G-type lanthanum disilicate by HSE06 -> computed least direct gap 7.01 eV, density 4.67 g/cm³, energy above competing phases -42 meV/atom; vs experimental value: density = 4.85 g/cm³ (monoclinic)
Pb$_{2}$SiSe$_{4}$ [P2$_{1}$/c] by r2SCAN -> volume 30 Å³ per atom; vs experimental value: volume = 27.97 Å³/atom (diffraction)
β-tellurium trioxide by r2SCAN+rVV10 -> depth of the self-trapped hole's level 1.44 eV, hole self-trapping energy 0.49 eV
CoGeAs [P2$_{1}$/c] by r2SCAN -> volume 15 Å³ per atom
TaNi2 [I4/mmm] by derived from r2SCAN, and from the RPA on the lowest face (on RPBE's orbitals, with r2SCAN's relaxation) -> ratio of shear modulus times atomic spacing to surface energy by the RPA 7.9
ilmenite-type MgGeO3 [R-3] by r2SCAN+U -> magnetic moment 0.0 μB per atom
Tb$_{5}$Cu$_{2}$Bi [I4/mcm] by r2SCAN (remark: 4f moments left out) -> magnetic moment 0.0 μB per atom
monoclinic aluminium niobate by r2SCAN -> bulk modulus 179 GPa
SbAsSe$_{3}$ [P2$_{1}$/c] by r2SCAN -> magnetic moment 0.0 μB per atom
Ca$_{2}$CeO$_{4}$ [Pbam] by r2SCAN -> depth of the self-trapped hole's level 0.97 eV, hole self-trapping energy 0.40 eV
Sc$_{2}$GeTe$_{4}$ [Fd-3m] by r2SCAN+rVV10 -> density 5.00 g/cm³, energy above competing phases 88 meV/atom, cohesive energy 4.15 eV/atom
ScAlCO [P63mc] by derived from HSE06, and from the study of doping limits (r2SCAN, against HSE06's band edges) -> span between the two doping limits 2.41 eV
BiSbSeBr [R-3m] by HSE06 -> computed band gap 0.5 eV
Hf$_{3}$Pd$_{4}$As$_{4}$ [Immm] by r2SCAN -> density 11.07 g/cm³, energy above competing phases 159 meV/atom, cohesive energy 4.96 eV/atom, states at Fermi level 0.29 per eV per atom
chalcopyrite BeGeP$_{2}$(211) surface by r2SCAN+rVV10 -> surface energy 1.4 J/m²
BePt$_{17}$O$_{36}$ [P-3m1] by HSE06 -> computed band gap 0.0 eV
Bi$_{2}$OS$_{2}$(001) surface [P4/nmm] by r2SCAN+D4 -> ionization energy 5.1 eV
Pu2C3-type yttrium sesquicarbide(211) surface by r2SCAN -> surface energy 1.2 J/m²
MgGa$_{2}$GeN$_{4}$ [I-42m] by DD-RSH-CAM with spin-orbit coupling -> computed excess of the least direct gap over the band gap by DD-RSH-CAM 0.00 eV
MgAg$_{6}$Zn$_{6}$(21-31) surface [R-3] by r2SCAN -> surface energy 0.9 J/m²
Hf$_{3}$Pd$_{3}$Al$_{2}$(10-10) surface [P6$_{3}$/mcm] by r2SCAN -> adsorption energy of H by r2SCAN -0.64 eV, adsorption energy of N by r2SCAN -2.21 eV, adsorption energy of H less that of N by r2SCAN 1.565 eV
thulium sesquisulfide (Tm$_{2}$S$_{3}$) [P2$_{1}$/m], (20-1) surface plane by r2SCAN -> surface energy 0.8 J/m²
orthorhombic SmFe2SiC [Cmcm, orthorhombic], (111) slab by r2SCAN -> surface energy 2.0 J/m²
Sr$_{2}$AgZn$_{7}$ [Amm2] by r2SCAN+rVV10 -> density 6.12 g/cm³, energy above competing phases 38 meV/atom, cohesive energy 2.09 eV/atom, states at Fermi level 0.60 per eV per atom